Computed values

Ba2PtNiS6 (space group Fm-3m)
functional: HSE06
density of states within about 0.2 eV of the Fermi level: 0.664 states/eV per atom

ordered Mg0.5Zn0.5SnAs2 (space group Ama2)
functional: r2SCAN0
remark: doubtful: it includes the strain energy of another functional's geometry
energy relative to the I-4 order: 42.63 meV/atom

MgMnSe2 (space group P-4m2)
functional: PBEsol
volume: 25 Å³ per atom

B2PAs (space group R3m), (10-10)-plane biaxial strain: -2.4%
functional: GLLB-SC
hole mass (harmonic mean over directions): 0.258 m_e

CO2 (space group P4_2/mnm), at p = 2 GPa
functional: LDA
lowest optical phonon at the zone centre (negative if imaginary): 159.8 cm⁻¹

In3B3N4P2 (space group Amm2), at p = 10 GPa
functional: rev-vdW-DF2
density of states within about 0.4 eV of the Fermi level: 0.221 states/eV per atom

Nb16AgAu (space group C2/m)
functional: PBEsol
theoretical band gap: 0.0 eV

W2MoSe6 (space group P-6m2), +1.5% (0001) biaxial strain, out-of-plane dimension fixed
functional: GW (G0W0@HSE06)
theoretical band gap: 1.6 eV

CoPtGeSi (space group Pmc21), +5.4% shear strain between [001] and [100]
functional: PBEsol
density of states within about 0.2 eV of the Fermi level: 0.249 states/eV per atom
energy relative to the unstrained cell: 14.14 meV/atom
shear stress: 6.091 GPa

Sc3Pd2Al4 (space group P-6)
functional: PET-OMAD-S (machine-learned potential)
remark: without LO-TO splitting
top optical phonon: 323 cm⁻¹

HfZrSiO6 (space group I4mm)
functional: r2SCAN
mean electron mass: 0.30 electron masses

CoPt4Ni2Cu (space group P4mm)
functional: HSE06
remark: doubtful
volume: 14 Å³ per atom

InBi2 (space group P6/mmm), -0.8% uniaxial strain along [1-100]
functional: LDA
density of states within about 0.2 eV of the Fermi level: 0.520 states/eV per atom

SnSe (space group F-43m)
functional: r2SCAN+rVV10
theoretical band gap: 0.0 eV
expt.: SnSe (orthorhombic layered (GeS type), Pnma): band gap 0.8 eV (single crystal, 300 K, optical reflectance)

arsenopyrite-type IrN2
functional: CHGNet 0.3.0 (machine-learned potential)
remark: doubtful
volume: 9 Å³ per atom

CuS2O7 (space group P-1), at p = 3 GPa
functional: r2SCAN
volume: 13 Å³ per atom

PbAs4Se7 (space group P-3m1)
functional: r2SCAN+rVV10
hole mass (harmonic mean over directions): 0.455 m_e

ZnAl2SiN4 (space group Pm)
functional: r2SCAN
density: 4.066 g/cm³
mean distance to the nearest neighbour: 1.809 Å
lattice constant a: 4.986 Å
lattice constant b: 3.053 Å
lattice constant c: 5.458 Å
β of the conventional cell: 90.28 °

MgZn6S6Se (space group R3m)
functional: PET-OMat-S+D3(BJ) (machine-learned potential)
remark: without LO-TO splitting
top optical phonon: 400 cm⁻¹

YPt2B2C (space group I4/mmm), uniaxial strain ∥ [001]: -2%
functional: HSE06
theoretical band gap: 0.0 eV
expt.: unstrained YPt2B2C (LuNi2B2C type, I4/mmm): band gap 0 eV (a metal, no gap)

Mg12Zn2In3Ga (space group P-6), +2% biaxial strain in the (10-10) plane
functional: r2SCAN
density of states within about 0.4 eV of the Fermi level: 0.366 states/eV per atom
energy relative to the unstrained cell: 4.396 meV/atom
mean in-plane stress, positive in tension: 1.503 GPa

Nb5CrMn4 (space group P4/mmm)
functional: PET-OMat-S (machine-learned potential)
shear modulus (Hill average): 80.58 GPa
Young's modulus (Hill average): 213.7 GPa
elastic constant C11: 371.6 GPa
elastic constant C12: 122.5 GPa
elastic constant C13: 121.3 GPa
elastic constant C33: 369.9 GPa

In4SiO8 (space group C2/m), at p = 12 GPa
functional: WC
remark: doubtful
hole mass (harmonic mean over directions): 4.445 m_e

UCo2Ni2In (space group Pm)
functional: LDA
remark: doubtful: it includes the strain energy of another functional's geometry
energy of formation: -0.2 eV per atom

Nb5CN4 (space group R-3m)
functional: PET-OMat-S (machine-learned potential)
elastic constant C44: 140.3 GPa
Poisson's ratio (Hill average): 0.333
longitudinal speed of sound in a polycrystal: 7.222 km/s
transverse speed of sound in a polycrystal: 3.613 km/s
elastic Debye temperature: 539.8 K

Y2Pt2In (space group P4/mbm), (001)-plane biaxial strain: +1.5%
functional: r2SCAN
strain normal to the (001) plane: -1.458 %

FeCo7 (space group P-6m2)
functional: r2SCAN
density of states within about 0.2 eV of the Fermi level: 0.907 states/eV per atom
spin polarisation near the Fermi level: -73.80 %
largest spin moment on one atom: 2.870 μB

Rh6PtCu (space group C2/m), at the lattice parameters of Rh6NiCu
functional: PBEsol
density of states within about 0.2 eV of the Fermi level: 1.152 states/eV per atom

SrNi3B (space group Imma)
functional: vdW-DF2
energy of formation: -0.4 eV per atom

Pb6SiO8 (space group F-43m)
functional: WC
theoretical band gap: 2.2 eV

Ge2SnSSe2 (space group C2), C2 order with 56% unlike pairs
functional: LDA
energy relative to the Imm2 order: -3.713 meV/atom

NbMn2S6 (space group C2/m)
functional: rVV10
remark: without LO-TO splitting
top optical phonon: 360 cm⁻¹